compound	space group	functional	mean atomic volume [Å³/atom]	experiment
Y2Fe2Sn2C	C2/m	r2SCAN	19.2	-
K3U3VSe8	R-3m	r²SCAN+rVV10	30.0	-
Y₃O₃Te	R3̄, No. 148	r2SCAN	19.6	-
BaZnGa₃	I4mm, No. 107	r2SCAN	22.1	-
PbEuZr₂O₆	Imm2, No. 44	r2SCAN	14.0	-
RbTl₄Br₂Cl₃	Immm, No. 71	r²SCAN+rVV10	34.2	-
BaAgSn	Imm2, No. 44	r2SCAN	30.2	-
Rb₂MgNp₂S₆	C2/m, No. 12	r²SCAN+rVV10	28.5	-
C₅H₅AuClNO	P1̄, No. 2	r²SCAN+rVV10	12.3	volume = 12.81 Å³/atom (150 K, diffraction)
NbMn2	P63/mmc	r2SCAN	14.7	-
K₂CaYbSb₂	P4̄m2, No. 115	r²SCAN+rVV10	37.9	-
manganese disulfide	Fd3̄m, No. 227	r2SCAN	18.6	MnS2 (Pa-3): volume = 18.76 Å³/atom (diffraction)